We ran HSE on Mn2GeO4 (Pnma) and found that its theoretical least direct gap is 2.87 eV and its theoretical band gap with spin-orbit coupling is 2.85 eV.
As measured, Zn3Ta2O8 (C2/c) has a band gap of 4.5 eV (powder, UV-Vis diffuse reflectance). When Zn3Ta2O8 (C2/c) is calculated with HSE, the theoretical least direct gap is 5.46 eV.
When Ga3 Lu1 O6 (R3) is calculated with r²SCAN, the theoretical least direct gap is 3.76 eV.
When Ba3LaGaIr2O12 (R3m) is calculated with HSE, the theoretical least direct gap is 1.74 eV.
When Ge1 O3 Y1 (P3̄1m) is calculated with r²SCAN, the theoretical least direct gap is 4.18 eV.
We ran HSE on K1 O5 P1 Tc1 (C2) and found that its theoretical least direct gap is 2.84 eV, its density is 3.91 g/cm³ and its energy above competing phases is 80 meV/atom.
When Fe₁₄O₁₉(OH)₄·2H₂O (C2) is calculated with r²SCAN+U+rVV10, the theoretical least direct gap is 2.37 eV.
When Mn2TiO6 (P42/mnm) is calculated with HSE, the theoretical least direct gap is 1.95 eV, the density is 4.93 g/cm³ and the energy above competing phases is 24 meV/atom.
When Bi1 F1 Mg2 Se3 (P2₁/c) is calculated with r²SCAN+rVV10, the theoretical least direct gap is 1.50 eV.
When Be4 C3 Si1 (I4̄m2) is calculated with HSE, the theoretical least direct gap is 2.60 eV.
We ran r²SCAN on Ca1 O3 V1 (P2₁/m) and found that its theoretical least direct gap is 0.81 eV.
We ran HSE on Cl1 Ga1 Hg1 Te2 (Cm) and found that its theoretical least direct gap is 2.02 eV and its theoretical band gap with spin-orbit coupling is 1.80 eV.
As measured, MgSiN2 (Pna21) has a smallest direct gap of 6.35 eV (film, optical transmittance). We ran HSE on MgSiN2 (R-3m) and found that its theoretical least direct gap is 6.72 eV.
We ran r²SCAN on Mg1 O4 Sc2 (Fd3̄m) (treated as non-magnetic) and found that its theoretical least direct gap is 4.45 eV.
When Pa1 Rb1 S3 (Cmcm) is calculated with HSEsol, the theoretical least direct gap is 2.67 eV, the theoretical band gap with spin-orbit coupling is 2.50 eV, the density is 4.95 g/cm³ and the energy above competing phases is 14 meV/atom.
In the lab, BeO (P63mc) shows a band gap of 10.6 eV. We ran r²SCAN on beryllium monoxide (Pbca) and found that its theoretical least direct gap is 8.15 eV.
When MgSe (zinc blende, F-43m) is measured, the band gap is 4.05 eV (300 K). We ran r²SCAN on magnesium selenide (Fddd) (treated as non-magnetic) and found that its theoretical least direct gap is 3.45 eV.
When CrVO3 (P1) is calculated with r²SCAN+U, the theoretical least direct gap is 1.15 eV.
When Be1 Ga2 Ge1 N4 (Pc) is calculated with r²SCAN, the theoretical least direct gap is 3.21 eV.
When HgMoSe2 (R3m) is calculated with HSE, the theoretical least direct gap is 0.89 eV.
We ran r²SCAN on Gd2UHfO8 (R-3m) and found that its theoretical least direct gap is 0.97 eV.
When F7 Ir1 Te1 (Cmmm) is calculated with r²SCAN+rVV10, the theoretical least direct gap is 1.65 eV.
We ran HSE on Li2Sc3AsS4 (R-3m) and found that its theoretical least direct gap is 1.95 eV.
When At6 Cd1 Fr2 Sr1 (P2₁/c) is calculated with HSE, the theoretical least direct gap is 2.47 eV.
We ran r²SCAN+rVV10 on Sc2Te3 (Immm) and found that its theoretical least direct gap is 0.86 eV.
We ran r²SCAN on GeRuO4 (C2/m) and found that its theoretical least direct gap is 0.24 eV.
We ran HSE on Bi2 Fe1 Mn1 O6 (P1) and found that its theoretical least direct gap is 2.30 eV.
When In1 N1 O4 Sr1 (P2₁/c) is calculated with r²SCAN, the theoretical least direct gap is 2.32 eV.
We ran HSE on BiBO3 (R3m) and found that its theoretical least direct gap is 4.76 eV.
We ran HSE on Cs3 Ge4 Li1 (Pnma) and found that its theoretical least direct gap is 1.62 eV and its theoretical band gap with spin-orbit coupling is 1.61 eV.
When lanthanum copper oxide (Cmce) is calculated with HSE, the theoretical least direct gap is 3.48 eV.
When B1 K3 N2 (P6₃/mmc) (treated as non-magnetic) is calculated with r²SCAN, the theoretical least direct gap is 2.06 eV.